Relaxed structures from a DFT study of Cd on Si's site in ZrSiO4 (I41/amd)

They can include metastable forms and reference structures, such as a clean host or a free molecule. Learned potentials proposed many of the starting structures, and made any amorphous part.

A periodic cell (CdO64Si15Zr16), relaxed in DD-RSH-CAM with forces of up to 0.18 eV/Å left:
96
Lattice="6.6226 -6.6226 5.988 6.6226 6.6226 5.988 -6.6226 -6.6226 5.988" pbc="T T T"
O -1.202 -1.604 2.648
O 1.211 -1.65 2.689
Si -0.011 -1.642 3.744
O 1.4 1.34 3.753
Zr 3.349 1.601 3.905
O 3.306 -2.895 4.182
O 3.367 -0.491 4.17
O -0.015 -2.874 4.804
O -0.095 -0.484 4.872
Zr -0.005 -4.964 5.244
Si 3.281 -1.679 5.244
O 4.476 -5.056 5.614
O -4.571 -4.981 5.717
O -2.131 -4.952 5.68
O 2.086 -4.976 5.683
O 4.568 1.642 5.73
O 2.157 1.694 5.881
O 2.065 -1.654 6.306
O 4.469 -1.593 6.317
Zr 6.561 -1.612 6.583
Si 3.318 -4.971 6.743
O 6.299 -3.56 6.736
Zr -0.027 -1.67 6.744
Zr 6.614 4.919 6.71
Si -3.329 -4.998 6.763
Si 3.396 1.668 6.854
O 6.694 -6.183 7.046
O -0.016 -6.159 7.132
O -0.018 -3.754 7.151
O 6.627 0.464 7.162
O 6.621 2.869 7.183
O -3.309 -6.209 7.815
O 3.356 -6.162 7.839
O -3.438 -3.782 7.836
O 3.311 -3.749 7.798
O 3.378 0.451 7.903
O 3.424 2.887 7.899
Zr -3.321 -8.278 8.23
Zr 3.32 -8.263 8.238
Si -0.011 -4.964 8.224
Cd 7.343 -4.241 8.236
Zr 3.306 -1.659 8.245
Si 6.619 1.652 8.251
O -1.212 -8.204 8.572
O 1.225 -8.159 8.576
O 7.801 -1.776 8.64
O 1.197 -1.673 8.647
O -1.225 -1.678 8.656
O 5.374 -1.646 8.66
O -1.197 -4.955 9.313
O 1.206 -4.961 9.292
O 5.424 1.646 9.343
O 7.828 1.645 9.325
O 5.402 -4.89 9.428
Si 0.005 -8.186 9.621
Si -0.008 -1.653 9.723
Si 6.584 -1.667 9.713
Zr 9.913 1.636 9.73
Zr 3.257 -4.969 9.766
Zr 3.31 1.653 9.777
O 9.898 -0.475 10.13
O 3.289 -9.476 10.167
O 3.313 -7.061 10.168
O 3.288 -2.877 10.154
O 9.945 -2.885 10.168
O 3.278 -0.45 10.181
O 0.031 -9.426 10.594
O -0.02 -7.014 10.746
O -0.002 -2.871 10.803
O 6.601 -2.909 10.758
O -0.012 -0.452 10.784
O 6.631 -0.469 10.795
Zr -0.066 -11.496 11.157
Si 3.292 -8.275 11.24
Zr 0.014 -4.946 11.232
Si 3.291 -1.669 11.231
Si 9.93 -1.668 11.224
Zr 6.708 -5.026 11.309
O 2.089 -4.962 11.661
O 4.508 -4.972 11.679
O 2.074 -8.261 12.294
O 4.486 -8.307 12.333
O 2.083 -1.672 12.309
O 4.51 -1.681 12.282
O 8.729 -1.671 12.297
O 11.144 -1.647 12.295
Si 3.307 -4.968 12.741
Zr 6.612 -1.65 12.686
O 6.627 -6.182 13.178
O 6.633 -3.736 13.161
O 3.282 -6.185 13.808
O 3.287 -3.763 13.816
Zr 3.308 -8.275 14.224
Si 6.634 -4.949 14.224
O 5.403 -4.956 15.273
O 7.845 -4.949 15.29
